First-principles data

hafnium zirconium nitride (HfZr2N) (Cmc2_1); r2SCAN; V/N 17.9 Å3/atom
Ag8Cd3ZnSi4Te8Se8 (C2); r2SCAN+rVV10; net magnetization 0.00 Bohr magnetons per atom
yttrium copper telluride (YCu3Te3) (R-3); derived from a search for surface states (r2SCAN+rVV10) (remark: may differ on a face or cut of like energy); surface-to-bulk band gap ratio (semilocal DFT) 76 %
Ag2MgSiSe4 (Pc); a search for surface states (r2SCAN); surface band gap (semilocal DFT) 1.55 eV
nickel tin selenide (NiSnSe) (P2_13); r2SCAN; net magnetization 0.00 Bohr magnetons per atom
Ce2Ni21B6 (Fm-3m), (100) surface, no spin; r2SCAN; work function φ 3.28 eV
strontium bismuth oxide (Sr4BiO7) (P2_1); r2SCAN+rVV10; compression modulus 90 GPa
InSbS4 (I-4); r2SCAN+rVV10; compression modulus 19 GPa
NdRh2Sn4 (Pnma); r2SCAN; V/N 21.4 Å3/atom [measured: volume = 21.56 Å³/atom (diffraction)]
Ag6GeO4(SO4) (I4_1/amd); r2SCAN; D_calc 6.55 g cm⁻³; energy above the lowest-energy combination of other phases -15 meV per atom; cohesive energy 3.78 eV/atom
SrCu2GeS4 (P3_221); HSE06; net magnetization 0.00 Bohr magnetons per atom
Mn4Fe3Al (Immm); r2SCAN; compression modulus 112 GPa
Zn3AuGaS5 (P1); r2SCAN+rVV10; theoretical E_g 1.75 eV
LiNbN2 (Pnma), (011) surface; r2SCAN; surface energy γ 0.85 J m⁻²
CuZn3InS5 (P1), (010) surface; r2SCAN+rVV10; surface energy γ 0.61 J m⁻²
yttrium iron carbide (Y2FeC2) (Pnma); r2SCAN+rVV10; D_calc 5.59 g cm⁻³; energy above the lowest-energy combination of other phases 77 meV per atom; cohesive energy 6.11 eV/atom; density of states at the Fermi level 0.31 per eV per atom